Calculated properties

Crystal & Space group & System & Theory & Remark & Result & measured \\
\hline
Ge2Sb2Te5(010) surface & #8 & 12.0 Å film & PBE & - & ionization energy 4.55 eV & - \\
Bi3SbI12 & R3 & - & HSE06 & - & calculated band gap 2.78 eV & - \\
W2SSeTe2 & #156 & - & r²SCAN+rVV10 & - & calculated widest gap near the Fermi level 0.326 eV; calculated gap between filled and empty levels 0.326 eV & - \\
ScAu2 & I4/mmm & Mg substituting for Sc, 1 in 9 & PET-OMAD-S (machine-learned potential) & - & substitution energy 1.15 eV & - \\
In2AsSb & Pmn21 & - & PET-OMat-S (machine-learned potential) & - & formation energy -0.16 eV/atom & - \\
MgCaC4 & #8 & - & HSE06@PBE & - & calculated band gap 3.39 eV & - \\
In4O3Te3(010) surface & #8 & 8.3 Å film & PET-MAD-S 1.6 (machine-learned potential) & - & surface energy 0.38 J/m2 & - \\
RuRhAl2 & P4/mmm & (110) surface, 6.4 Å film & SevenNet-0 (machine-learned potential) & - & surface energy 2.19 J/m2 & - \\
ZrSe2 & #164 & Cl-for-Se substitution, under +0.75% of biaxial strain in the (0001) plane, 1 in 18 & PBE+D3(BJ) & doubtful & substitution energy -0.86 eV & - \\
Ag4SeTe(010) surface & #7 & 8.7 Å film & HSE06@PBE & - & ionization energy 5.35 eV & - \\
Al2InN3 & #8 & Si-for-In substitution (site 1 of 2), 16.7% Si & PBE & - & calculated widest gap near the Fermi level 2.326 eV; calculated gap between filled and empty levels 0.000 eV & - \\
PbYPS(110) surface & #123 & 8.7 Å film & rev-vdW-DF2 & doubtful: it includes the strain energy of another functional's geometry & surface energy 0.66 J/m2 & - \\
2H-WSSe & - & 2D form, 1 layer & rev-vdW-DF2 & doubtful & mean electron effective mass 0.69 m_e & - \\
WZ AlAs(10-10) surface & - & 14.0 Å film & r²SCAN+D3(BJ) & doubtful: it includes the strain energy of another functional's geometry & surface energy 0.90 J/m2 & - \\
Ag2Co2AlGaO6 & Pmm2 & - & PBE+rVV10L & not the ground state & calculated band gap 0.00 eV & - \\
Ti3PbO8 & #65 & - & HSE06 & - & calculated widest gap near the Fermi level 2.494 eV; calculated gap between filled and empty levels 2.494 eV & - \\
HfSiC2 & #156 & - & PBE & - & lattice constant a 3.319 Å; lattice constant c 11.12 Å & - \\
As15Te & #1 & middle pair & PBEsol & - & shortest distance between the two Te atoms 3.797 Å & - \\
marcasite FeS2 & Pnnm & - & PET-OMAD-S (machine-learned potential) & - & volume 13.0 Å³/atom & volume 13.61 Å³/atom (diffraction) \\
Al2Ru3Nb & #65 & neutral B interstitial, 24-atom cell & rev-vdW-DF2 & - & density of states within about 0.4 eV of the Fermi level 0.197 states/eV per atom & - \\
brucite-type CdH2O2 & - & 2D form, 4 layers & rev-vdW-DF2 & - & mean electron effective mass 0.29 m_e & - \\
AgMg(11-20) surface & #166 & 4.5 Å film & BLYP & - & work function 2.80 eV & - \\
Zn2CdTe2Se & #156 & - & PET-OMat-S+D3(BJ) (machine-learned potential) & - & elastic constant C11 68.49 GPa; elastic constant C12 35.01 GPa; elastic constant C13 32.23 GPa; elastic constant C33 86.39 GPa; elastic constant C44 -4.03 GPa; highest zone-centre vibration of the computed cell 216.3 cm⁻¹ & - \\
rhombohedral SbI3 & R-3 & sheet, 2 layers & PBE+D3(BJ) & - & mean electron effective mass 0.35 m_e & - \\
Sb2SeTe2 & Cm & I substituting for Te (site 4 of 4), 12.5% I & PBE+D3(BJ) & - & lattice constant a 19.88 Å; lattice constant b 4.192 Å; lattice constant c 7.351 Å; mean distance from the doped site to its 6 nearest neighbours 3.200 Å; change in volume per atom 1.973 % & - \\
Nb2CS2 & #166 & 2D form, 3 layers & PBE+D3(BJ) & - & cleavage energy 0.63 J/m2 & - \\
Al2GaIn2P5 & #160 & - & PET-MAD-S 1.6 (machine-learned potential) & - & formation energy -0.52 eV/atom & - \\
BiAgS(010) surface & #62 & 4.4 Å film & PBE & - & surface energy 0.20 J/m2 & - \\
cubic GaSb(110) surface & - & 8.6 Å film & SCAN & doubtful: it includes the strain energy of another functional's geometry & surface energy 0.58 J/m2 & - \\
CoNiB & Ima2 & (010) surface, 9.8 Å film & PBEsol & - & mean distance to the nearest neighbour 2.015 Å; distance between the film's outermost nuclei 8.858 Å; shortest distance between two atoms 1.906 Å & - \\
WVSi4 & #12 & - & optB86b-vdW & doubtful: it includes the strain energy of another functional's geometry & formation energy -0.37 eV/atom & - \\
BiSb5Te9 & Cm & sheet, 2 layers & r2SCAN & - & electron affinity 4.25 eV & - \\